[DFT (r2SCAN)] Ca₁₀(PO₄)₆Se (No. 147): net magnetization = 0.00 Bohr magnetons per atom
[hybrid DFT (HSE06)] YScSi₂O₇ (No. 13): calculated Eg^dir = 6.61 eV, calculated band gap including spin-orbit coupling = 6.61 eV
[DFT (r2SCAN)] PrPdBi (F-43m), (310) surface: E_surf = 1.05 J/m^2
[r2SCAN+U] CoV₃O₈ (No. 45) (remark: the magnetic order is undecided): largest site-resolved magnetic moment = 2.56 μB, magnetization = 0.00 T, E(lowest non-FM order) − E(FM) = 0.0 meV per magnetic atom; vs experimental value: CoV3O8 (alpha, orthorhombic Ibam): ordered moment 3.53 μB (for Co, 5 K, single crystal neutron diffraction)